| crystal | space group | system | theory | remark | result | observed |
|---|---|---|---|---|---|---|
| SnAs | C2/m | temperature: 300 | Boltzmann equation in r²SCAN+rVV10 | - | mean κ_lat at T = 300 K obtained by solving the phonon Boltzmann equation with r2SCAN force constants 8.46 W/(m K); smallest principal value of the lattice thermal conductivity tensor at 300 K from the Boltzmann transport equation with r²SCAN 2.03 W/(m K); anisotropy factor κ_lat(max)/κ_lat(min) at T = 300 K from the BTE with the r2SCAN meta-GGA 7.93; average phonon broadening relative to mode frequency at 300 K from the BTE with the r2SCAN functional 0.50 %; off-diagonal share of the lattice thermal conductivity at 300 K from r2SCAN Boltzmann transport 1.00 % | - |
| HfCuTlS3 | Cmcm | temperature: 300 | Boltzmann equation in r²SCAN | - | mean κ_lat at T = 300 K obtained by solving the phonon Boltzmann equation with r2SCAN force constants 1.49 W/(m K); smallest principal value of the lattice thermal conductivity tensor at 300 K from the Boltzmann transport equation with r²SCAN 0.37 W/(m K); anisotropy factor κ_lat(max)/κ_lat(min) at T = 300 K from the BTE with the r2SCAN meta-GGA 5.93; average phonon broadening relative to mode frequency at 300 K from the BTE with the r2SCAN functional 5.20 %; off-diagonal share of the lattice thermal conductivity at 300 K from r2SCAN Boltzmann transport 12.00 % | - |
| PdKCsC2 | P41212 | temperature: 300 | Boltzmann equation in r²SCAN | - | mean κ_lat at T = 300 K obtained by solving the phonon Boltzmann equation with r2SCAN force constants 1.96 W/(m K); smallest principal value of the lattice thermal conductivity tensor at 300 K from the Boltzmann transport equation with r²SCAN 0.41 W/(m K); anisotropy factor κ_lat(max)/κ_lat(min) at T = 300 K from the BTE with the r2SCAN meta-GGA 6.68; mean relative phonon linewidth at 300 K (r2SCAN) 5.0 %; proportion of the phonon thermal conductivity due to interband tunnelling at 300 K in r2SCAN 29 % | - |
| CdSbP | P41212 | temperature: 300 | Boltzmann equation in r²SCAN | - | mean κ_lat at T = 300 K obtained by solving the phonon Boltzmann equation with r2SCAN force constants 3.81 W/(m K); smallest principal value of the lattice thermal conductivity tensor at 300 K from the Boltzmann transport equation with r²SCAN 3.73 W/(m K); anisotropy factor κ_lat(max)/κ_lat(min) at T = 300 K from the BTE with the r2SCAN meta-GGA 1.03; average phonon broadening relative to mode frequency at 300 K from the BTE with the r2SCAN functional 1.08 %; off-diagonal share of the lattice thermal conductivity at 300 K from r2SCAN Boltzmann transport 2.28 % | - |
| ordered GeAs1.5P0.5 | Cm | temperature: 300 | Boltzmann equation in r²SCAN+rVV10 | relaxed again to a c axis 10% shorter than its try's | mean κ_lat at T = 300 K obtained by solving the phonon Boltzmann equation with r2SCAN force constants 12.90 W/(m K); smallest principal value of the lattice thermal conductivity tensor at 300 K from the Boltzmann transport equation with r²SCAN 3.67 W/(m K); anisotropy factor κ_lat(max)/κ_lat(min) at T = 300 K from the BTE with the r2SCAN meta-GGA 4.96; average phonon broadening relative to mode frequency at 300 K from the BTE with the r2SCAN functional 0.55 %; off-diagonal share of the lattice thermal conductivity at 300 K from r2SCAN Boltzmann transport 0.19 % | - |
| SnS | P213 | temperature: 300 | Boltzmann equation in r²SCAN+rVV10 | - | mean κ_lat at T = 300 K obtained by solving the phonon Boltzmann equation with r2SCAN force constants 0.99 W/(m K); smallest principal value of the lattice thermal conductivity tensor at 300 K from the Boltzmann transport equation with r²SCAN 0.99 W/(m K); anisotropy factor κ_lat(max)/κ_lat(min) at T = 300 K from the BTE with the r2SCAN meta-GGA 1.00; average phonon broadening relative to mode frequency at 300 K from the BTE with the r2SCAN functional 2.53 %; off-diagonal share of the lattice thermal conductivity at 300 K from r2SCAN Boltzmann transport 16.50 % | SnS (Pnma): thermal conductivity = 2.42 W/(m K) (single crystal, 300 K, light flash and DSC) |
| zinc-blende ZnPo | - | temperature: 300 | Boltzmann equation in r²SCAN+rVV10 | - | mean κ_lat at T = 300 K obtained by solving the phonon Boltzmann equation with r2SCAN force constants 10.84 W/(m K); smallest principal value of the lattice thermal conductivity tensor at 300 K from the Boltzmann transport equation with r²SCAN 10.84 W/(m K); anisotropy factor κ_lat(max)/κ_lat(min) at T = 300 K from the BTE with the r2SCAN meta-GGA 1.00; mean relative phonon linewidth at 300 K (dispersion-corrected r2SCAN) 1.0 %; off-diagonal share of the lattice thermal conductivity at 300 K from r2SCAN Boltzmann transport 0.89 % | - |
| SnNaP | P63mc | temperature: 300 | Boltzmann equation in r²SCAN+rVV10 | - | mean κ_lat at T = 300 K obtained by solving the phonon Boltzmann equation with r2SCAN force constants 3.92 W/(m K); vdW-corrected r2SCAN phonon thermal conductivity κph in the direction of poorest heat conduction at 300 K 1.69 W/(m K); lattice thermal conductivity anisotropy κ_max/κ_min at 300 K (dispersion-corrected r2SCAN) 3; mean relative phonon linewidth at 300 K (dispersion-corrected r2SCAN) 2.9 %; off-diagonal share of the lattice thermal conductivity at 300 K from r2SCAN Boltzmann transport 1.88 % | - |